Formula & Symmetry & Case & Theory & Remark & Result & experiment \\
\hline
NaScO$_{2}$ & I4$_{1}$/amd, No. 141 & - & LAK & - & average volume per atom 12 A^3/atom & NaScO2 (R-3m): volume = 11.77 Å³/atom (diffraction) \\
Pt4Ta3Nb & I4/mmm & - & PBEsol & - & ΔH$_{f}$ -0.7 eV/atom & - \\
Ag$_{3}$Rh & P6$_{3}$/mmc, No. 194 & - & PBEsol & doubtful: the average over energy may be far from the value at the Fermi level itself, and can even change the other way & density of states N(E) averaged over approximately E$_{F}$ ± 0.2 eV 0.839 states/eV per atom & - \\
Ir$_{7}$Cu & Fm$\bar{3}$m, No. 225 & - & PET-OMat-S (machine-learned potential) & - & lowest Γ-point phonon frequency excluding acoustic modes (imaginary reported as negative) 74.63 cm⁻¹ & - \\
KSrMg$_{4}$ & F$\bar{4}$3m, No. 216 & - & LDA & doubtful & density of states N(E) averaged over approximately E$_{F}$ ± 0.2 eV 0.739 states/eV per atom & - \\
Cd4S2SeTe & P-4m2 & - & HSE06 & - & calculated direct band gap 1.362 eV & - \\
MnIr$_{5}$ & P2/m, No. 10 & - & PBEsol & doubtful: it relaxed to a cell whose proportions differ from the given one's by over 8% & density of states N(E) averaged over approximately E$_{F}$ ± 0.4 eV 0.903 states/eV per atom; degree of spin polarisation around E$_{F}$ 19.80 %; largest on-site spin moment 2.280 μB & - \\
C$_{2}$H$_{3}$AgClN & P2$_{1}$/m, No. 11 & at 3 GPa & DD-RSH-CAM & - & calculated direct band gap 5.661 eV & - \\
BaSr2Pb3Se5S & P1 & - & PET-MAD-S 1.6 (machine-learned potential) & - & transverse elastic wave velocity in the polycrystal 2.102 km/s; Debye temperature from elastic wave velocities 221.9 K & - \\
YCu$_{2}$Al$_{3}$ & P6/mmm, No. 191 & - & HSE06 & - & average volume per atom 17 A^3/atom & - \\
fluorite-type PtAl$_{2}$ & - & -3.6% uniaxial strain along [001] & PET-OMAD-S (machine-learned potential) & without LO-TO splitting & highest-frequency Γ mode without LO–TO splitting 330 cm⁻¹ & - \\
AuNiTe$_{2}$ & R$\bar{3}$m, No. 166 & on the lattice of AgNiTe2 & AM05 & - & density of states N(E) averaged over approximately E$_{F}$ ± 0.2 eV 0.598 states/eV per atom; average electron speed at the Fermi level 6.888 10⁵ m/s & - \\